First-principles data

crystal, symmetry, case, functional, remark, result, experimental value
Sn2PbMgTe4, P2/m, -, r²SCAN, -, ΔEf -0.47 eV atom⁻¹, -
Zn3Mg2S5, R3m, sheared by +3.38% between the [1-100] and [11-20] axes, PBEsol, -, E_strained − E_unstrained 1.948 meV per atom; shearing stress 0.900 GPa, -
Rh2BaSb2, I4/mmm, -, LDA (VWN), -, DOS within ~0.2 eV of EF 0.865 states/eV per atom, -
MoTi3, Immm, -, PBEsol, -, polycrystalline Poisson's ratio ν (Hill average) 0.331; polycrystalline longitudinal sound velocity 5.795 km s⁻¹; polycrystalline transverse sound velocity 2.911 km s⁻¹; θD^el 385.2 K, "Ti0.75Mo0.25 (alloy, bcc (β), Im-3m): Debye temperature 320 K (calorimetric, low-temperature specific heat)"
Ag2CdGeSeS3, Cm, -, r²SCAN, -, computed electronic band gap 0.77 eV, -
MoIr2, Cmcm, -, r²SCAN, -, ρ 18.32 g/cm3; mean nearest-neighbour distance 2.707 Å; cell length a 2.761 Å; b-axis lattice constant 14.37 Å; unit-cell edge length c 4.388 Å; average Ir-site bond length (12 nearest neighbors) 2.739 Å, -
Sr4NBiO, I4mm, -, MACE-MPA-0+D3(BJ) (machine-learned potential), without LO-TO splitting, highest phonon wavenumber at q = 0 (without LO–TO splitting) 367 cm⁻¹, -
2H-ZnS, -, under uniaxial strain of -3% in the [1-100] direction, Stillinger-Weber (force field), -, cell volume per atom 19.6 Å³/atom, unstrained ZnS (P63mc): volume 19.81 Å³/atom (diffraction)
TaBa2O4, I4/mmm, P = 4 GPa, PBEsol, without LO-TO splitting, highest phonon wavenumber at q = 0 (without LO–TO splitting) 594 cm⁻¹, -
AlPdCaSi2, I-4m2, -, AM05, -, DOS within ~0.2 eV of EF 0.218 states/eV per atom, -
InPdMg4, I422, -, HSE06, -, cell volume per atom 21.1 Å³/atom, -
Ga4Al3P4As3, R3m, -, PBEsol, doubtful, electron effective mass m* 0.14 m_0, -
InAu2Zr, Pmmm, at the lattice parameters of ZrIr2In, r²SCAN, -, mean nearest-neighbour distance 2.833 Å; average Au-site bond length (12 nearest neighbors) 2.919 Å, -
KN3, P4/mmm, -, PBEsol, -, "minimum optical phonon frequency ω_min at the Γ point (imaginary modes negative) 84.89 cm⁻¹; average high-frequency dielectric constant 2.480; n_avg (long-wavelength limit, mean over directions) 1.575; birefringence (ne − no) 0.423", "KN3 (I4/mcm): electronic permittivity 2.3, size of the birefringence 0.14 (at 589 nm, approximate value)"
In4P3Sb, Pmm2, -, r²SCAN, -, ΔEf -0.31 eV atom⁻¹, -
Ti5Ta, Cmmm, -, PBEsol, -, minimum optical phonon frequency ω_min at the Γ point (imaginary modes negative) -120.1 cm⁻¹, -
CuPSe, Pnma, -, vdW-DF3-opt2, doubtful: it includes the strain energy of another functional's geometry, ΔEf -0.12 eV atom⁻¹, -
YSc4, I4/mmm, -, PBEsol, -, B0 51 GPa, -
3R-AlAgO2, -, +2.4% (10-10) biaxial strain, r2SCAN+D4, -, "E_strained − E_unstrained 16.42 meV per atom; average in-plane normal stress (+ tensile, − compressive) 9.543 GPa", -
Ru3MoTaTi, P3m1, -, PBEsol, -, computed electronic band gap 0.00 eV, -
CuMoNb2, P4/mmm, -, r²SCAN, -, cell volume per atom 15.9 Å³/atom, -
MnHfBa2O6, Fm-3m, -, PBEsol, not the ground state, Voigt–Reuss–Hill shear modulus 111.9 GPa; modulus of elasticity (Hill average) 277.2 GPa; stiffness matrix element C11 331.3 GPa; stiffness matrix element C12 99.55 GPa; stiffness matrix element C44 109.3 GPa; largest on-site spin moment 2.479 Bohr magnetons, -
Zr2TiCo6Sn3, Immm, -, r²SCAN, -, cell length a 4.379 Å; b-axis lattice constant 6.203 Å; unit-cell edge length c 13.14 Å; ρ 8.743 g/cm3; mean nearest-neighbour distance 2.645 Å, -
AlY2Si2, Immm, -1% (001) biaxial strain, HISS, without LO-TO splitting, highest phonon wavenumber at q = 0 (without LO–TO splitting) 419 cm⁻¹, -